How well do first-principles methods describe GdCd2 (P6/mmm)?

Lattice constant a
- calculated, DFT (PBEsol): 4.919 Å
- experiment: 4.941 Å (powder X-ray diffraction)

Lattice constant c
- calculated, DFT (PBEsol): 3.373 Å
- experiment: 3.466 Å (powder X-ray diffraction)